First-principles data

PbB2ZrS3O3 (P1); TASK; CBM effective mass: 1.25 m_0
two-layer pseudowollastonite (calcium metasilicate), -1.2% [001] uniaxial strain; r²SCAN; calculated band gap Eg: 5.47 eV
SnCdBr6 (R-3); BEEF-vdW (remark: without LO-TO splitting); highest-frequency Γ mode without LO–TO splitting: 172 1/cm
HfSn2GeO8 (Cmm2); r²SCAN (remark: without LO-TO splitting); highest-frequency Γ mode without LO–TO splitting: 796 1/cm
Zr3MoPt2 (P4/mmm); PET-OMat-S (machine-learned potential); mean atomic volume: 18.7 Å³/atom
K4SiGeP4 (I222); SevenNet-0 (machine-learned potential); bulk elastic modulus: 24 GPa
Zn2GaLa2Ge (P-6m2); PET-OMat-S (machine-learned potential); Hill-averaged shear modulus GH: 33.23 GPa; modulus of elasticity (Hill average): 84.51 GPa; elastic constant C11: 116.7 GPa; elastic constant C12: 42.31 GPa; elastic constant C13: 46.71 GPa; elastic constant C33: 68.15 GPa
Pb3GeO (Imma); MACE-MPA-0 (machine-learned potential); lowest optical phonon frequency at Γ (imaginary shown as negative): -113.7 1/cm
LiNb3O8 (Cm), at 2 GPa; PET-OMAD-S (machine-learned potential); mean atomic volume: 13.0 Å³/atom; vs experiment: LiNb3O8 (P21/c) at ambient pressure: volume 11.40 Å³/atom (diffraction)
NbVC2 (P-6m2), with the lattice vectors of TaNbC2; HISS; calculated band gap Eg: 0.00 eV
Cu5Pd (Cmmm); r²SCAN; cell parameter a: 3.675 Å; lattice parameter b: 10.81 Å; unit-cell parameter c: 3.646 Å; ρ: 9.726 g/cm^3; average nearest-neighbor distance: 2.533 Å
Cr3VZr4Ge4 (C2/m); r²SCAN (remark: doubtful: the cells may be in different spin or electronic states, so their differences needn't come from the stated change); mean atomic volume: 17.3 Å³/atom
CaAl2Si2O8 (P-3); r²SCAN; lowest optical phonon frequency at Γ (imaginary shown as negative): 119.8 1/cm
PdPt3 (I4/mmm), (001) in-plane biaxial strain of +1.5%; r²SCAN; cell parameter a: 3.997 Å; unit-cell parameter c: 7.640 Å; ρ: 18.82 g/cm^3; average nearest-neighbor distance: 2.765 Å; shortest Pd nearest-neighbour distance: 2.765 Å; longest Pd–X distance (X = first-shell neighbor): 2.827 Å
GaCoZnSc (F-43m); vdW-DF3-opt1; lowest optical phonon frequency at Γ (imaginary shown as negative): 103.5 1/cm
In5CoLu (P4/mmm); MACE-MPA-0 (machine-learned potential); mean atomic volume: 22.3 Å³/atom